Calculated properties

Y4CS3 in I4/mmm by DFT-LDA -> N(E) within ~0.2 eV of E_F 0.311 states/eV per atom
Li3TaSe2Te2 in Cmm2, -0.75% uniaxial strain parallel to [010] by PET-OMat-S (machine-learned potential) -> atomic volume 34 Å³ per atom
SnH4 in C2/c, P = 1 GPa by HSE06+D3 -> lowest zone-centre optic mode frequency (negative when imaginary) 33.88 cm-1
PdIn in P6_3/mmc, at the lattice parameters of AuIn by LDA (VWN) -> N(E) within ~0.2 eV of E_F 0.377 states/eV per atom, mean Fermi speed 8.313 10⁵ m/s
V3Fe in Pm-3n, -2.25% (001) biaxial strain, out-of-plane dimension fixed by GGA-PBEsol -> lowest zone-centre optic mode frequency (negative when imaginary) 185.6 cm-1
SiC in I2_12_12_1, P = 5 GPa by r²SCAN -> maximum first-shell bond length around carbon 1.616 Å, volumetric strain -2.507 %
Hg2Cd3S4Se in R3m by GGA-PBEsol (remark: without LO-TO splitting) -> highest phonon wavenumber at q = 0 (without LO–TO splitting) 288 cm-1
AgMnO2 in C2/m, +2% (100) biaxial strain by r²SCAN (remark: not the ground state; without LO-TO splitting) -> highest phonon wavenumber at q = 0 (without LO–TO splitting) 626 cm-1
CoPt8 in I4/mmm, +1.5% (001) biaxial strain by PBEsol+SOC -> N(E) within ~0.2 eV of E_F 1.439 states/eV per atom, highest spin magnetic moment among all atomic sites 2.069 μB, maximum absolute local orbital moment 0.053 μB
NaSrHgBi in F-43m by r²SCAN -> lowest zone-centre optic mode frequency (negative when imaginary) 45.14 cm-1
MgHfSe3 in R-3 by MS-PBEl -> ΔH_f -1.3 eV per atom
MnZnGe in P4/nmm by SevenNet-0 (machine-learned potential) (remark: not the ground state) -> atomic volume 15 Å³ per atom
LiBaScP2 in I-4m2 by TASK -> calculated bandgap energy 1.6 eV
Nb2Rh4ZnHg in Cmmm by GGA-PBEsol -> aggregate compressional wave velocity V_P 5.348 km s⁻¹, transverse wave speed c_T in a polycrystalline solid 2.654 km s⁻¹, Debye characteristic temperature from elastic data 359.5 K
LiTaPtZn in F-43m by PET-OMat-S (machine-learned potential) -> ΔH_f -0.4 eV per atom
AuZn3 in P6_3/mmc by PET-MAD-S 1.6 (machine-learned potential) -> ΔH_f -0.2 eV per atom; vs measured: AuZn3 (Pm-3n): formation enthalpy = -93.8 kJ/mol (298 K)
NaLaTe2 in R-3m by r2SCAN+D3(BJ) (remark: without LO-TO splitting) -> highest phonon wavenumber at q = 0 (without LO–TO splitting) 160 cm-1
SiO2 in Ibam by rigid-ion Morse (force field) -> atomic volume 12 Å³ per atom; vs measured: SiO2 (P3221): volume = 12.54 Å³/atom (diffraction)
ZnCd5S4Te2 in P1 by GGA-PBEsol -> calculated lowest direct bandgap 0.491 eV
Sc4Au3Cd in R-3m, P = 3 GPa by r2SCAN+D3(BJ)-ATM -> N(E) within ~0.2 eV of E_F 0.706 states/eV per atom
Ba3GaO5 in I4/mcm by GGA-PBEsol -> atomic volume 17 Å³ per atom
Li4SrSb2 in R-3m by PET-OMat-S (machine-learned potential) -> atomic volume 23 Å³ per atom
In4NSbPAs in Cm, +1.5% uniaxial strain along [010], other dimensions held by PET-OMat-S+D3(BJ) (machine-learned potential) -> lowest zone-centre optic mode frequency (negative when imaginary) 36.83 cm-1
Ti4Cr in I4/m by HSE -> calculated bandgap energy 0.0 eV